VRu₃Rh₂Ir₂ [Fmmm] was studied in r2SCAN, where its volume per atom equals 13.6 A^3/atom.
Measurements on K2TiF6 (P-3m1) find a volume of 14.63 Å³/atom (diffraction). Within r2SCAN+U, dipotassium hexafluorotitanate (K₂TiF₆) [P3̄m1] is found to have a volume per atom of 14.4 A^3/atom.